[SCAN] 2H-CuAlO2 (space group P63/mmc), -1% biaxial strain in the (0001) plane: calculated lowest direct band-gap energy E_dir = 2.792 eV
[PBE] monoclinic InSe (space group C2/m), +2.25% uniaxial strain along [010], other dimensions held: calculated lowest direct band-gap energy E_dir = 0.930 eV; vs experimental value: unstrained InSe (hexagonal layered): smallest direct gap 1.4 eV
[PBEsol] monoclinic Ge2 N8 Si3 Sn1 (space group C2/m), +3.6% uniaxial strain along [100]: calculated lowest direct band-gap energy E_dir = 0.951 eV
[HSE06@PBE] rhombohedral Bi2 K1 Li1 O6 (space group R32), -1% uniaxial strain along [1-100]: calculated lowest direct band-gap energy E_dir = 0.892 eV
[LDA] orthorhombic Al2 B3 Ga1 N6 (space group Amm2), at 3 GPa: calculated lowest direct band-gap energy E_dir = 1.881 eV
[PBE] orthorhombic Hf1 O2 Pb1 S1 (space group Pmm2), at 12 GPa: calculated lowest direct band-gap energy E_dir = 1.274 eV
[HSE06@PBE] trigonal Hf3 Se8 Sn1 (space group P-3m1): calculated lowest direct band-gap energy E_dir = 1.723 eV
[PBEsol] tetragonal Ag2 S4 Sn1 Zn1 (space group I-42m), +1.8% shear strain between [110] and [001] (remark: doubtful: the gap is so narrow that the bands may be crossed or inverted): calculated lowest direct band-gap energy E_dir = 0.088 eV
[PBE] orthorhombic Al1 In1 N4 Sc2 (space group Pmm2), -0.8% biaxial strain in the (001) plane: calculated lowest direct band-gap energy E_dir = 1.401 eV
[HSE06@PBE] trigonal Cd2 S1 Se1 (space group P3m1): calculated lowest direct band-gap energy E_dir = 1.390 eV
[HSE03] tetragonal O4 Ti1 Zr1 (space group P-4m2): calculated lowest direct band-gap energy E_dir = 3.644 eV; vs experimental value: O4 Ti1 Zr1 (alloy, Pbcn): band gap 3.65 eV (diffuse reflectance at room temperature)
[GW (G0W0 from PBE)] h-BN, +2% biaxial strain in the (0001) plane, other dimensions held: calculated lowest direct band-gap energy E_dir = 4.873 eV; vs experimental value: BN (hexagonal (h-BN), P63/mmc): smallest direct gap 6.45 eV (film, doped, 300 K, photocurrent excitation spectroscopy)
[r2SCAN] cubic Bi1 Ni1 Sc1 (space group F-43m), on the lattice of ScNiSb: calculated lowest direct band-gap energy E_dir = 1.309 eV
[HSE06@PBE] rhombohedral Bi1 S1 Sb1 Te2 (space group R3m), +2.4% biaxial strain in the (0001) plane: calculated lowest direct band-gap energy E_dir = 0.665 eV
[HSEsol] monoclinic Hf1 S2 Se2 Ti1 (space group C2), on the lattice of HfSnS2Se2: calculated lowest direct band-gap energy E_dir = 2.447 eV
[revPBE] Al2B2N3P (space group P3m1): calculated lowest direct band-gap energy E_dir = 1.333 eV
[HSEsol] tetragonal Hf1 O4 Ti1 (space group I-4m2): calculated lowest direct band-gap energy E_dir = 3.940 eV
[PBEsol] monoclinic As1 Li6 Nb1 O8 (space group P2), +3% uniaxial strain along [010]: calculated lowest direct band-gap energy E_dir = 3.390 eV
[r2SCAN] orthorhombic Al1 As1 In1 Sb1 (space group Pmm2): calculated lowest direct band-gap energy E_dir = 0.470 eV
[PBEsol+D3] tetragonal S5 Se2 Zn7 (space group I-4m2), +2.25% shear strain between [001] and [100]: calculated lowest direct band-gap energy E_dir = 1.966 eV
[GW (G0W0 from PBE)] zinc-blende GaP (space group F-43m), on the lattice of AlP: calculated lowest direct band-gap energy E_dir = 2.590 eV; vs experimental value: unstrained GaP (F-43m): smallest direct gap 2.78 eV (298 K, at zone centre)
[LDA] monoclinic As3 Ga5 In1 P3 (space group Cm), -0.75% biaxial strain in the (001) plane: calculated lowest direct band-gap energy E_dir = 0.592 eV
[LDA] MgSnO3 (space group R32): calculated lowest direct band-gap energy E_dir = 2.341 eV
[GW (G0W0 from LDA)] trigonal Br3 I1 Mg2 (space group P3m1), at 2 GPa: calculated lowest direct band-gap energy E_dir = 4.735 eV